We ran PBEsol on ScZnInO₄ (R3m) and found that its volume per atom is 12.5 Å^3/atom.

In the lab, MnSnO3 (R-3) shows a volume of 12.02 Å³/atom (diffraction). We ran rigid-ion Morse (force field) on manganese metastannate (R3c) and found that its volume per atom is 11.8 Å^3/atom.

We ran PBE on TiMo2 (Fmmm) (+0.5% biaxial strain in the (010) plane) and found that its volume per atom is 16.1 Å^3/atom.

We ran PET-OMat-S+D3(BJ) (machine-learned potential) on 1T-hafnium(IV) sulfide (P3̄m1) (+2% biaxial strain in the (0001) plane) and found that its volume per atom is 22.2 Å^3/atom.

Experiment gives Cu2SnS3 (Cc) a volume of 20.11 Å³/atom (diffraction). When dicopper tin trisulfide (Cm) is calculated with r2SCAN, the volume per atom is 20.1 Å^3/atom.

We ran MACE-MPA-0 (machine-learned potential) on GaAl3O6 (Cm) and found that its volume per atom is 10.0 Å^3/atom.

Experiment gives unstrained CeMg (Pm-3m) a volume of 29.61 Å³/atom (diffraction). We ran PW91 on CeMg (Pm3̄m) (+1.6% uniaxial strain along [001]) and found that its volume per atom is 27.9 Å^3/atom.

When ordered CoPdSi₀.₅Ge₀.₅ (P3m1) is calculated with PBEsol, the volume per atom is 12.8 Å^3/atom.

We ran RPBE on ordered Rb₀.₅Li₀.₅PbCl₃ (P4/mmm) (at 3 GPa) and found that its volume per atom is 34.4 Å^3/atom.

We ran PBE on SnPbSeTe (P4/mmm) (-1.5% uniaxial strain along [001]) and found that its volume per atom is 31.5 Å^3/atom.

We ran PBE on TiCoGa₅ (P4/mmm) (+1% uniaxial strain along [001]) and found that its volume per atom is 15.5 Å^3/atom.

We ran PBEsol on TiTa (P6̄m2) and found that its volume per atom is 17.4 Å^3/atom.

When Ba2ZrTiO6 (P4mm) is calculated with rigid-ion Morse (force field) (remark: doubtful), the volume per atom is 13.9 Å^3/atom.

We ran MEAM (force field) on MnFeNi6 (P4/mmm) (-2.4% biaxial strain in the (001) plane) and found that its volume per atom is 11.0 Å^3/atom.

Measurements on LuPO4 (I41/amd) at ambient pressure find a volume of 11.44 Å³/atom (298 K, diffraction). When zircon-type LuPO4 (I41/amd) (at 5 GPa) is calculated with PET-OMAD-S (machine-learned potential), the volume per atom is 11.1 Å^3/atom.

When PtFe₂ (P3̄m1) is calculated with SevenNet-l3i5 (machine-learned potential), the volume per atom is 12.4 Å^3/atom.